Simulation summary

## Pt3Cu4 in R-3
DFT-r2SCAN results
volume: 13.1 Å³ per atom

## C14H17N3S in No. 2
r2SCAN+rVV10 results
volume: 9.3 Å³ per atom

## CaCuGa in No. 44
DFT-r2SCAN results
volume: 19.4 Å³ per atom

## Ca4YbO(BO3)3 in No. 8
DFT-r2SCAN results
volume: 12.2 Å³ per atom

## La2Zn5Sn in No. 63
DFT-r2SCAN results
volume: 21.6 Å³ per atom
measured: volume = 21.76 Å³/atom (200 K, diffraction)

## Sr2La3Sn4 in P21/c
DFT-r2SCAN results
volume: 34.9 Å³ per atom

## YPtGa2 in No. 63
DFT-r2SCAN results
volume: 18.3 Å³ per atom

## ErNiAl2 in Cmcm
DFT-r2SCAN results
volume: 17.2 Å³ per atom

## La3Mn2Sn7 in Cmmm
DFT-r2SCAN results
volume: 26.5 Å³ per atom

## Cu4AlS4 in No. 121
DFT-r2SCAN results
volume: 17.0 Å³ per atom

## Ba2FeMoO6 in No. 71
r2SCAN+U results
volume: 13.5 Å³ per atom
measured: Ba2FeMoO6 (Fm-3m): volume = 13.13 Å³/atom (diffraction)

## Ni2Ir in P-3m1
DFT-r2SCAN results
volume: 12.2 Å³ per atom